Computed values

Task: estimate the PBE+U result for GdRh4Sn2Ge4 (I-42m).
Answer: volume per atom 19 Å³ per atom

Task: estimate the PET-OMat-S (machine-learned potential) result for ordered Cd0.5Hg0.5S0.5Te0.5 (P3m1).
Answer: volume per atom 32 Å³ per atom

Task: estimate the DFT-PBEsol result for Cu2ZnSnO4 (P-3m1) (-1.6% biaxial strain in the (0001) plane).
Answer: volume per atom 13 Å³ per atom

Q: What does DFT-PBE give for AlBSb2 (P3m1)?
A: The volume per atom is 24 Å³ per atom.

Task: estimate the PET-OMat-S (machine-learned potential) result for fct CoPt (pressure: 4.5 GPa).
Answer: volume per atom 13 Å³ per atom
Measurements on CoPt (P4/mmm) at ambient pressure find a volume of 13.34 Å³/atom (diffraction).

Task: estimate the DFT-PBEsol result for In2Ge2O7 (Fd-3m) (at 1.5 GPa).
Answer: volume per atom 11 Å³ per atom
In experiments on In2Ge2O7 (C2/m) at ambient pressure, the volume is 12.73 Å³/atom (300 K, diffraction).

Q: What does DFT-PBE give for ordered Hf0.25Zr0.25Ti0.5O2 (Pm)?
A: The volume per atom is 11 Å³ per atom.

Task: estimate the DFT-PBE result for ordered In0.25Ga0.25Al0.5N (P3m1) (under biaxial strain of +1% in the (0001) plane).
Answer: volume per atom 12 Å³ per atom

Q: What does DFT-r2SCAN give for Co3PbN (Pm-3m) (remark: doubtful)?
A: The volume per atom is 12 Å³ per atom.

Task: estimate the PET-OMat-S (machine-learned potential) result for FeB-type HfSi (Pnma).
Answer: volume per atom 17 Å³ per atom
In experiments on it, the volume is 16.97 Å³/atom (diffraction).

Task: estimate the DFT-PBE result for HfTi2GeO8 (Imm2).
Answer: volume per atom 11 Å³ per atom

Task: estimate the EAM (force field) result for WNi (R-3m).
Answer: volume per atom 14 Å³ per atom

Task: estimate the rigid-ion Morse (force field) result for Ba2SnTiO6 (P4/mmm) (-0.5% biaxial strain in the (110) plane).
Answer: volume per atom 13 Å³ per atom

Task: estimate the DFT-PBEsol result for TiTaSi4 (F222) (+1.5% axial strain in the [100] direction).
Answer: volume per atom 14 Å³ per atom

Task: estimate the PET-OMat-S (machine-learned potential) result for La3Sn (Pm-3m).
Answer: volume per atom 32 Å³ per atom
As measured, it has a volume of 33.65 Å³/atom (diffraction).

Q: What does DFT-PBE give for WSi2 (Fm-3m)?
A: The volume per atom is 17 Å³ per atom.
Measurements on WSi2 (I4/mmm) find a volume of 13.48 Å³/atom (diffraction).